DFT results

TlIn$_3$H$_4$Se$_4$ [P1] (on the lattice of TlIn3H4S4) was studied in DFT (PBEsol), where its calculated band gap equals 1.56 eV.
Within evGW@r2SCAN, BeZn$_2$CdTe$_4$ [P$\bar{4}$2m] is found to have a calculated band gap of 2.68 eV.
Within HSE06 hybrid DFT, Pb3SeTe2 [Immm] (+2% biaxial strain in the (001) plane, other dimensions held) is found to have a calculated band gap of 0.99 eV.
Sn$_2$GeSi [P$\bar{4}$m2] (-1% biaxial strain in the (001) plane) was studied in DFT-LDA, where its calculated band gap equals 0.00 eV.
LiNbO$_2$ [P6$_3$/mmc] (+0.8% biaxial strain in the (11-20) plane) was studied in PBEsol+DMFT, where its calculated band gap equals 1.71 eV.
Within v2-sregTM, MgMoAu$_2$ [P4/mmm] is found to have a calculated band gap of 0.00 eV.
Sr$_2$CP$_2$ClBr [Cm] was studied in DD-r2SCANH, where its calculated band gap equals 2.88 eV.
AlGa$_3$N$_4$ [Cm] was studied in r2SCAN meta-GGA, where its calculated band gap equals 2.87 eV. As measured, Al0.25Ga0.75N (alloy) has an optical gap of 4.2 eV (film, nanostructure, 10 K, approximate absorption edge, waveguide layer in GaN quantum dot heterostructure, photoluminescence excitation).
MgGeN2 [R3m] (+3% biaxial strain in the (10-10) plane) was studied in N12-SX, where its calculated band gap equals 1.39 eV. Experimentally, MgGeN2 (Pna21) has a band gap of 4.28 eV (film, optical transmittance).
LiAgZn2 [Fm-3m] was studied in HISS, where its calculated band gap equals 0.00 eV.
Sr$_2$ScNbO$_6$ [R$\bar{3}$] was studied in TPSSh, where its calculated band gap equals 4.10 eV.
YMg$_2$SbO$_6$ [R3] was studied in HSE06 hybrid DFT, where its calculated band gap equals 5.31 eV.
Li$_2$Ga$_2$S$_3$Se [C2] (+6.75% shear strain between [001] and [010]) was studied in HSE06 hybrid DFT, where its calculated band gap equals 3.89 eV.
NaCl-type BaO was studied in PBEsol+D3(BJ), where its calculated band gap equals 1.84 eV. In experiments on it, the band gap is 4.0 eV (rocksalt).
Within r2SCAN+D3(BJ), InAl$_2$P$_2$As [Cm] is found to have a calculated band gap of 1.84 eV.
Within HISS, Ba2AlSi3 [Imm2] is found to have a calculated band gap of 0.00 eV.
Within r2SCAN+SOC, CaAuZn$_2$Pb [I4mm] is found to have a calculated band gap of 0.00 eV.
WZrC2 [R-3m] was studied in HSE06 hybrid DFT, where its calculated band gap equals 0.00 eV.
Hg4Zn2S3Se3 [P3m1] (-2.25% biaxial strain in the (0001) plane, other dimensions held) was studied in HSE06 hybrid DFT, where its calculated band gap equals 0.43 eV.
HfCoZn [Cmcm] was studied in rev-vdW-DF2, where its calculated band gap equals 0.00 eV.
Sc$_2$Ru$_3$Ni [R$\bar{3}$m] was studied in optB88-vdW, where its calculated band gap equals 0.00 eV.
ScHfV2P2 [I4mm] was studied in HSE06 hybrid DFT, where its calculated band gap equals 0.00 eV.
Within HSE06 hybrid DFT, BaPt$_4$Cd [F$\bar{4}$3m] (-1% biaxial strain in the (001) plane) is found to have a calculated band gap of 0.00 eV.
MoF3 [C2/m] was studied in r2SCAN0, where its calculated band gap equals 2.04 eV.
Within WC, Cd$_2$Pd$_3$Si [R$\bar{3}$m] is found to have a calculated band gap of 0.00 eV.
Within r2SCAN meta-GGA, MgGa$_2$O$_4$ [Cmcm] is found to have a calculated band gap of 3.66 eV.
TaS [I4$_1$md] was studied in r2SCAN+SOC, where its calculated band gap equals 0.00 eV.
Hf$_2$SSe$_2$Te [P3m1] was studied in HSEsol, where its calculated band gap equals 0.00 eV.
Hg$_2$GeO$_4$ [Fddd] was studied in DFT (PBEsol), where its calculated band gap equals 1.18 eV.
CaMgZn$_2$Cd [I$\bar{4}$m2] was studied in HSE03, where its calculated band gap equals 0.00 eV.
Ba$_3$MgC$_4$N$_8$ [R$\bar{3}$m] was studied in WC, where its calculated band gap equals 2.63 eV.
Within HISS+SOC, Mg$_5$CdS$_2$Se$_4$ [P1] is found to have a calculated band gap of 3.79 eV.